DFT results

Compound; Space group; Theory; Volume [Å³/atom]; experiment
SnSe; I4/m; optPBE-vdW; 35; SnSe (Fm-3m): volume = 27.27 Å³/atom (diffraction)
Au2SnCuIn2; C2; DFT (PBEsol); 20; -
Pt5Ga; C2/m; r2SCAN meta-GGA; 15; -
SrMgIn4Pd2; Immm; r2SCAN+SOC; 23; -